DFT results

Within DFT (LDA), a (100)-oriented Fe3PtNi2 surface [Cmmm, orthorhombic] (film thickness 3.6 Å) is found to have a density of states within about 0.2 eV of the Fermi energy of 0.960 states/eV per atom, a spin polarization ratio near the Fermi energy of -61.96 % and a largest local magnetic moment (spin contribution) of 3.015 μB.

V2Ru [Cmcm, orthorhombic] was studied in DFT (LDA), where its density of states within about 0.2 eV of the Fermi energy equals 0.728 states/eV per atom.

BaIr2Sn2 [P4/nmm, tetragonal] was studied in r2SCAN+D3(BJ)-ATM, where its density of states within about 0.2 eV of the Fermi energy equals 0.548 states/eV per atom.

Within hybrid DFT (HSE06), a (110)-oriented NiSbAs surface [Pmn2_1, orthorhombic] (film thickness 8.9 Å) is found to have a density of states within about 0.2 eV of the Fermi energy of 0.143 states/eV per atom.

Within hybrid DFT (HSE06), a (110)-oriented FeCo2Pt5Ni2 surface [P2/m, monoclinic] (film thickness 6.9 Å) is found to have a density of states within about 0.2 eV of the Fermi energy of 0.232 states/eV per atom, a spin polarization ratio near the Fermi energy of -8.01 % and a largest local magnetic moment (spin contribution) of 3.578 μB.

Within DFT (r2SCAN), a (100)-oriented Ru2CoAl3 surface [P4/nmm, tetragonal] (film thickness 8.3 Å) is found to have a density of states within about 0.2 eV of the Fermi energy of 0.762 states/eV per atom.

A (010) film of TaWMo2 (about 9 Å thick (on the ordered crystal's own axes), with Ru for the outermost Mo) was studied in DFT (r2SCAN), where its density of states within about 0.2 eV of the Fermi energy equals 0.880 states/eV per atom.

a (100)-oriented RhPt2Cu8 surface [C2/m, monoclinic] (film thickness 12.7 Å) was studied in DFT (r2SCAN), where its density of states within about 0.2 eV of the Fermi energy equals 0.466 states/eV per atom.

The (100) surface of ZrPd6Au2 [C2/m] (16.8 Å film) was studied in DFT (PBEsol), where its density of states within about 0.2 eV of the Fermi energy equals 0.553 states/eV per atom.

Within DFT (PBEsol), a (100)-oriented Zr5Ru surface [C2/m, monoclinic] (film thickness 20.5 Å) is found to have a density of states within about 0.2 eV of the Fermi energy of 1.200 states/eV per atom.

a (10-11)-oriented Co3Ga2Al2 surface [R-3m, rhombohedral] (film thickness 10.2 Å) was studied in DFT (LDA), where its density of states within about 0.2 eV of the Fermi energy equals 0.772 states/eV per atom and its largest local magnetic moment (spin contribution) equals 0.000 μB.

Within DFT (r2SCAN), a (100)-oriented TaSn2 surface [Fddd, orthorhombic] (film thickness 8.4 Å) is found to have a density of states within about 0.2 eV of the Fermi energy of 0.598 states/eV per atom.

a (10-11)-oriented WRh3 surface [P6_3/mmc, hexagonal] (film thickness 15.9 Å) was studied in hybrid DFT (HSE06), where its density of states within about 0.2 eV of the Fermi energy equals 0.665 states/eV per atom.

Within rVV10, a two-dimensional structure of HfTaSe2Te2 [P2/m, monoclinic] (3 layers thick) is found to have a density of states within about 0.2 eV of the Fermi energy of 0.488 states/eV per atom.

Within r2SCAN+SOC, a (10-10)-oriented Mg3IrCu2 surface [P-3m1, trigonal] (film thickness 11.4 Å) is found to have a density of states within about 0.2 eV of the Fermi energy of 0.356 states/eV per atom.

a (010)-oriented CoFe2Se4 surface [C2/m, monoclinic] (film thickness 5.2 Å) was studied in DFT (PBEsol), where its density of states within about 0.2 eV of the Fermi energy equals 0.806 states/eV per atom, its spin polarization ratio near the Fermi energy equals -31.66 % and its largest local magnetic moment (spin contribution) equals 1.911 μB.

Within DFT (r2SCAN), iron digermanide [I4/mcm, tetragonal] is found to have a density of states within about 0.2 eV of the Fermi energy of 0.392 states/eV per atom, a spin polarization ratio near the Fermi energy of -9.73 % and a largest local magnetic moment (spin contribution) of 2.009 μB. In the lab, FeGe2 (I4/mcm) shows an ordered moment of 1.2 μB (for Fe).

Within DFT (PBEsol), a (110)-oriented V5Mo3 surface [P4/mmm, tetragonal] (film thickness 10.7 Å) is found to have a density of states within about 0.2 eV of the Fermi energy of 0.985 states/eV per atom.

Within optB88-vdW, a (100)-oriented CaScTaIr2 surface [I-4m2, tetragonal] (film thickness 8.7 Å) is found to have a density of states within about 0.2 eV of the Fermi energy of 0.850 states/eV per atom.

A (110) film of EuIn4 (about 9 Å thick) was studied in DFT (r2SCAN), where its density of states within about 0.2 eV of the Fermi energy equals 0.477 states/eV per atom, its spin polarization ratio near the Fermi energy equals 22.34 % and its largest local magnetic moment (spin contribution) equals 7.003 μB.

A (010) film of Zr2ZnAl (about 8 Å thick (on the ordered crystal's own axes)) was studied in optPBE-vdW, where its density of states within about 0.2 eV of the Fermi energy equals 1.284 states/eV per atom.

Within HISS, manganese mononitride [I4/m, tetragonal] is found to have a density of states within about 0.2 eV of the Fermi energy of 0.089 states/eV per atom.

Within hybrid DFT (HSE06), the (110) surface of ScPt2In [P4/mmm] (17.0 Å film) is found to have a density of states within about 0.2 eV of the Fermi energy of 0.285 states/eV per atom.

Within DFT (PBEsol), a (110)-oriented Zr3TiRh4 surface [P4/mmm, tetragonal] (film thickness 11.0 Å) is found to have a density of states within about 0.2 eV of the Fermi energy of 0.923 states/eV per atom.

Within r2SCAN+SOC, Y4CTe2 [C2/m, monoclinic] (remark: doubtful: the average over energy may be far from the value at the Fermi level itself, and can even change the other way) is found to have a density of states within about 0.2 eV of the Fermi energy of 0.522 states/eV per atom.

a (110)-oriented half-Heusler YbPtSb surface (film thickness 11.5 Å) was studied in HISS, where its density of states within about 0.2 eV of the Fermi energy equals 0.460 states/eV per atom.

Within DFT (r2SCAN), the (100) surface of HfGeTe [P4/nmm] (9.6 Å film) is found to have a density of states within about 0.2 eV of the Fermi energy of 0.288 states/eV per atom.

Within vdW-DF-cx, rock-salt InAs [Fm-3m] is found to have a density of states within about 0.2 eV of the Fermi energy of 0.602 states/eV per atom and an average Fermi velocity of 8.072 10⁵ m/s.

Within DFT (r2SCAN), a (100)-oriented WMoC2 surface [Imm2, orthorhombic] (film thickness 5.8 Å) is found to have a density of states within about 0.2 eV of the Fermi energy of 0.511 states/eV per atom.

Within OFR2, a (10-11)-oriented Ni2AuSn2Sb2 surface [R-3m, rhombohedral] (film thickness 11.0 Å) is found to have a density of states within about 0.2 eV of the Fermi energy of 0.542 states/eV per atom.

Within DFT (PBEsol), a (10-10)-oriented Ti3IrCo2 surface [P-3m1, trigonal] (film thickness 11.0 Å) is found to have a density of states within about 0.2 eV of the Fermi energy of 0.844 states/eV per atom, a spin polarization ratio near the Fermi energy of 16.09 % and a largest local magnetic moment (spin contribution) of 1.056 μB.

Within r2SCAN+SOC, a (10-10)-oriented D019 Ti3Sn surface (film thickness 5.1 Å) is found to have a density of states within about 0.2 eV of the Fermi energy of 1.749 states/eV per atom.